{"formula": "Fe2Pt2PdNi3", "sg": "#12", "xc": "PBEsol+DMFT", "largest lasting magnetic moment of any d shell in the paramagnetic regime [μB]": 2.763, "largest instantaneous d-shell magnetic moment [μB]": 2.931}
{"formula": "Sn2Ge4SeTe5", "sg": "Pm", "xc": "HSE06 hybrid DFT", "calculated largest energy gap near the Fermi level [eV]": 0.269, "calculated HOMO-LUMO gap [eV]": 0.269}
{"formula": "wurtzite MnSe", "case": "(10-10)-oriented surface, slab thickness = 7.2 Å", "xc": "HSE06 hybrid DFT", "remark": "not the ground state", "calculated VBM–CBM gap [eV]": 2.12, "measured": "MnSe (P63mc): band gap 3.5 eV (nanostructure, optical gap)"}
{"formula": "Ag9Zn2Al", "sg": "#123", "case": "neutral Ag on the Zn site, 24-site supercell, all Δμ = 0 relative to the elemental phases", "xc": "DFT (PBEsol)", "energy of formation [eV]": 0.14}
{"formula": "Hf5Se4", "sg": "#87", "case": "substitutional I impurity at the Se site, on 1 of 12 sublattice sites", "xc": "DFT-LDA", "remark": "doubtful: it includes the strain energy of another functional's geometry", "substitutional energy [eV]": 1.26}
{"formula": "ZrAuIn", "sg": "P63mc", "case": "(11-20) surface, 11.4 Å film", "xc": "r2SCAN+SOC", "remark": "doubtful: it includes the strain energy of another functional's geometry", "γ_surf [J m-2]": 1.66}
{"formula": "ZnSnAsSb", "sg": "Cc", "case": "In substituting for Sn, 1 in 8", "xc": "DFT (PBEsol)", "substitutional energy [eV]": 0.11}
{"formula": "Y2Ge3N4O3", "sg": "#113", "xc": "DFT (PBEsol)", "hole effective mass m_h* harmonically averaged over directions [m_e]": 1.815, "modulus of rigidity (Hill average) [GPa]": 70.49, "Young's modulus E in the Hill approximation [GPa]": 180.9, "elastic stiffness coefficient c11 [GPa]": 239.3, "elastic stiffness coefficient c12 [GPa]": 116.7}
{"formula": "CrCo7Rh", "sg": "#44", "xc": "r2SCAN meta-GGA", "remark": "doubtful", "density [g cm⁻³]": 9.121, "nearest-neighbor distance averaged over all atoms [Å]": 2.484, "unit cell dimension a [Å]": 3.557, "unit-cell edge length b [Å]": 7.639, "unit cell dimension c [Å]": 7.602, "mean Rh–neighbor distance (12 nearest neighbors) [Å]": 2.554}
{"formula": "InSnBi", "sg": "#216", "xc": "DFT (PBEsol)", "volume [Å³ per atom]": 32.6}
{"formula": "LiAlSi2O6", "sg": "#15", "case": "(001)-oriented surface, slab thickness = 9.8 Å", "xc": "DFT (PBEsol)", "electron affinity [eV]": 3.16}
{"formula": "Hf2PtAl2", "sg": "#127", "case": "substitutional Ga impurity at the Al site, on 1 of 16 sublattice sites", "xc": "r2SCAN+SOC", "electronic density of states near the Fermi level (within about 0.4 eV) [states/eV per atom]": 0.351}
{"formula": "LaAu2GaSn", "sg": "#129", "xc": "optB88-vdW", "remark": "doubtful: it includes the strain energy of another functional's geometry", "E_form [eV per atom]": -0.60}
{"formula": "Ta4NiAl", "sg": "#124", "case": "substitutional Ga impurity at the Al site, on 1 of 4 sublattice sites", "xc": "r2SCAN meta-GGA", "unit cell dimension a [Å]": 6.287, "unit cell dimension c [Å]": 4.947, "⟨d_NN⟩ (dopant site, 10-fold coordination) [Å]": 2.698, "volume change per atom [%]": -0.328}
{"formula": "Ba2CuP2O8", "sg": "#12", "case": "(001)-oriented surface, slab thickness = 13.2 Å", "xc": "HSE06 hybrid DFT", "remark": "not the ground state", "nearest-neighbor distance averaged over all atoms [Å]": 1.732, "film thickness t from the outermost nuclear positions [Å]": 11.15, "shortest nearest-neighbor distance [Å]": 1.506}
{"formula": "YScRhPt", "sg": "#99", "xc": "DFT (PBEsol)", "E_form [eV per atom]": -1.03}
{"formula": "La2Zn3MnGe4", "sg": "#115", "xc": "DFT (PBEsol)", "electronic density of states near the Fermi level (within about 0.4 eV) [states/eV per atom]": 0.408, "degree of spin polarisation around E_F [%]": -35.90, "largest local spin magnetic moment μ_spin [μB]": 3.209}
{"formula": "CsHSe", "sg": "#11", "case": "(010)-oriented surface, slab thickness = 11.1 Å", "xc": "HSE06 hybrid DFT", "γ_surf [J m-2]": 0.15}
{"formula": "LaIrPdSb2", "sg": "#67", "case": "substitutional Pb impurity at the Sb site (4-fold site), on 1 of 12 sublattice sites", "xc": "r2SCAN meta-GGA", "unit cell dimension a [Å]": 6.554, "unit-cell edge length b [Å]": 6.568, "unit cell dimension c [Å]": 10.47, "⟨d_NN⟩ (dopant site, 4-fold coordination) [Å]": 2.708, "volume change per atom [%]": 0.502}
{"formula": "Ru2CoAgAl4", "sg": "R-3m", "case": "neutral Ru-on-Ag antisite, 32-atom cell, from the pure elements", "xc": "PET-OMat-S (machine-learned potential)", "energy of formation [eV]": -1.99}
{"formula": "Ba2SrAlO", "sg": "P4/mmm", "xc": "HSE06 hybrid DFT", "volume [Å³ per atom]": 31.2}
{"formula": "HfTi2Al2", "case": "(100) film, thickness: approx. 7 Å, indexing: ordered cell, substitution: In for outermost Al", "xc": "DFT (PBEsol)", "nearest-neighbor distance averaged over all atoms [Å]": 2.734, "out-of-plane distance between the outermost atoms [Å]": 6.164, "substituent–host nearest-neighbor distance in the film [Å]": 2.810}
{"formula": "CdZn5O6", "sg": "#6", "case": "substitutional Al impurity at the Zn site (site 4 of 5), on 1 of 10 sublattice sites", "xc": "r2SCAN meta-GGA", "substitutional energy [eV]": -3.24}
{"formula": "BaBi2O6", "sg": "#162", "xc": "SevenNet-l3i5 (machine-learned potential)", "volume [Å³ per atom]": 18.2}